In4NP2Bi (P3m1)
functional: LDA
average volume per atom: 24.6 A^3/atom

Nb₄C₃N (Fmm2)
functional: r2SCAN+SOC
DOS within ~0.4 eV of E_F: 0.631 states/eV per atom
mixing enthalpy with respect to P-6m2 NbN and P-6m2 NbC: -15.76 meV/atom

MoNb₄C₂N₃ (P-6m2)
functional: MACE-MPA-0 (machine-learned potential)
minimum optical phonon frequency ω_min at the Γ point (imaginary modes negative): 80.37 cm^-1

ordered Ga₀.₄Al₀.₆As (Cm), -2.4% uniaxial deformation along [100]
functional: r2SCAN+D4
average volume per atom: 22.3 A^3/atom

LaYCo2Ge2Si4 (Amm2)
functional: SevenNet-l3i5 (machine-learned potential)
remark: without LO-TO splitting
highest-frequency Γ mode without LO–TO splitting: 424 cm^-1

InRb₂SbTe₄ (P2/m), in the Rb₂YSbTe₄ lattice
functional: r²SCAN
minimum optical phonon frequency ω_min at the Γ point (imaginary modes negative): 37.90 cm^-1

WTi₂ (I4/mmm)
functional: r²SCAN
a-axis length: 3.223 Å
c lattice constant: 9.571 Å
calculated density: 9.340 g/cc
mean nearest-neighbour (NN) spacing: 2.707 Å
shortest Ti–neighbor distance in the first coordination shell: 2.707 Å
d_max from Ti to its first coordination shell: 3.325 Å

Pb₄Br₄I₃Cl (Cm)
functional: r2SCAN+rVV10
remark: doubtful
hole effective mass m_h* harmonically averaged over directions: 1.680 m_0

GaAgYCa (F-43m)
functional: r²SCAN
electron-phonon coupling constant λ: 0.549
conduction-electron mean free path at 300 K: 4.918 nm

Ru2W3C2N3 (P-6m2)
functional: MACE-MPA-0 (machine-learned potential)
remark: without LO-TO splitting
highest-frequency Γ mode without LO–TO splitting: 450 cm^-1

AgI (Cmme)
functional: r2SCAN+D3(BJ)
remark: without LO-TO splitting
highest-frequency Γ mode without LO–TO splitting: 203 cm^-1
expt.: AgI (P63mc): highest zone-centre phonon = 112 cm⁻¹ (nanostructure, Raman scattering)

TaFeSr₂O₆ (Fm-3m)
functional: CHGNet 0.3.0 (machine-learned potential)
remark: not the ground state
average volume per atom: 13.0 A^3/atom
expt.: TaFeSr2O6 (P21/c): volume = 12.57 Å³/atom (diffraction)

In₃VO₄Cl₄ (Fmm2)
functional: rVV10
remark: doubtful: the gap is so narrow that the bands may be inverted
conduction-band effective mass: 0.40 m_0

GaS (R-3m), +1.5% shear strain between [11-20] and [0001]
functional: LDA
minimum optical phonon frequency ω_min at the Γ point (imaginary modes negative): 72.38 cm^-1

NiAs-type ScTe (P63/mmc)
functional: optB88-vdW
remark: doubtful
average Fermi velocity: 2.685 10⁵ m/s

TiLi₂F₆ (Fm-3m)
functional: vdW-DF2
remark: doubtful
hole effective mass m_h* harmonically averaged over directions: 3.201 m_0

Li2TlAsI6 (R-3)
functional: WC
theoretical electronic band gap: 1.81 eV

ordered Si₀.₅Ge₀.₅ (Imm2), -2.4% (001) biaxial strain
functional: GFN1-xTB (tight binding)
remark: without LO-TO splitting
highest-frequency Γ mode without LO–TO splitting: 401 cm^-1
expt.: Si0.5Ge0.5 (diamond-type random alloy, Fd-3m): highest zone-centre phonon = 490 cm⁻¹ (film, 300 K, Raman scattering)

ZrCu₂Cl₆ (R3)
functional: rVV10
average volume per atom: 23.4 A^3/atom

TiZrGe (P4/nmm)
functional: PET-OMat-S (machine-learned potential)
elastic-constant Debye temperature T_D: 352.0 K

Zr2Ni2Sn (Cmmm), +0.75% biaxial strain in the (010) plane
functional: HSE06
remark: without LO-TO splitting
highest-frequency Γ mode without LO–TO splitting: 247 cm^-1

HfSnS4 (P-3m1), +1.5% biaxial strain in the (0001) plane
functional: CAM-B3LYP
theoretical electronic band gap: 4.77 eV

NbS₂ (C2/m)
functional: r2SCAN+D3(BJ)
calculated density: 4.506 g/cc
mean nearest-neighbour (NN) spacing: 2.472 Å
average distance between Nb and its 2 nearest neighbours: 2.472 Å
expt.: NbS2 (rhombohedral, R3m): density = 4.4 g/cm³ (298 K)

Mg2CdZn2Te5 (Imm2)
functional: HSE06
theoretical direct band gap: 2.270 eV